{"formula": "cubic ZnSe (110) surface", "case": "thickness t = 12.2 Å", "observed": "ionisation energy 6.82 eV ((110) face, photothreshold)", "xc": "DFT-PBE", "valence band maximum below the vacuum level [eV]": 5.70}
{"formula": "Ga5PAs4 (11-20) surface", "sg": "R3m, no. 160", "case": "thickness t = 4.0 Å", "xc": "DFT-PBE", "valence band maximum below the vacuum level [eV]": 5.29}
{"formula": "wurtzite AlN (10-10) surface", "sg": "P63mc, no. 186", "case": "thickness t = 8.1 Å", "observed": "AlN (P63mc): ionisation energy 9.5 eV (air-exposed epitaxial film, unchanged after sputter and anneal, synchrotron ARUPS)", "xc": "PBEsol+D3(BJ)", "valence band maximum below the vacuum level [eV]": 5.71}
{"formula": "β-Ga2O3", "sg": "C2/m", "case": "(100) surface, 6.0 Å film", "xc": "PBE+D4", "valence band maximum below the vacuum level [eV]": 7.04}
{"formula": "In3Al2P4Sb", "sg": "Cm", "case": "(010) surface, 8.2 Å film", "xc": "DFT-PBE", "valence band maximum below the vacuum level [eV]": 5.35}
{"formula": "Cd3SSeTe (11-20) surface", "sg": "P3m1, no. 156", "case": "thickness t = 6.6 Å", "xc": "DFT-HSE06", "valence band maximum below the vacuum level [eV]": 6.13}
{"formula": "Sb3GaSe4Te2", "case": "2D slab", "xc": "DFT-PBEsol", "remark": "doubtful", "valence band maximum below the vacuum level [eV]": 4.82}
{"formula": "α-quartz SiO2", "sg": "P3221", "case": "(0001) surface, 7.4 Å film", "observed": "SiO2 (amorphous): ionisation energy 9.4 eV", "xc": "HSE06@PBE", "valence band maximum below the vacuum level [eV]": 9.82}
{"formula": "zinc-blende InP (110) surface", "sg": "F-43m, no. 216", "case": "thickness t = 8.4 Å", "observed": "ionisation energy 5.85 eV ((110) face, photoemission)", "xc": "RPBE+D3(BJ)", "valence band maximum below the vacuum level [eV]": 5.30}
{"formula": "pyrite-type ZnS2 (001) surface", "case": "thickness t = 12.0 Å", "xc": "DFT (LDA)", "valence band maximum below the vacuum level [eV]": 5.37}
{"formula": "HgMgSeTe (11-20) surface", "sg": "R3m, no. 160", "case": "thickness t = 9.0 Å", "xc": "DFT-PBE", "valence band maximum below the vacuum level [eV]": 5.50}
{"formula": "CdZnTe2 (11-20) surface", "sg": "P3m1, no. 156", "case": "thickness t = 4.4 Å", "xc": "PBE0@PBE", "valence band maximum below the vacuum level [eV]": 6.50}
{"formula": "WS2", "case": "2D slab", "xc": "DFT-PBE", "valence band maximum below the vacuum level [eV]": 5.57}
{"formula": "ZrTiO4", "sg": "P21", "case": "(100) surface, 4.8 Å film", "xc": "DFT (LDA)", "valence band maximum below the vacuum level [eV]": 7.60}
{"formula": "rock-salt YN (001) surface", "sg": "Fm-3m, no. 225", "case": "thickness t = 4.9 Å", "xc": "HSE06@PBE", "valence band maximum below the vacuum level [eV]": 3.66}
{"formula": "SC16 GaAs", "sg": "Pa-3", "case": "(110) surface, 4.9 Å film", "observed": "GaAs (F-43m): ionisation energy 5.56 eV ((110) face)", "xc": "WC", "remark": "doubtful: the cells may differ in a second way, such as a distortion that only some of them made, so their differences needn't come from the stated change", "valence band maximum below the vacuum level [eV]": 4.95}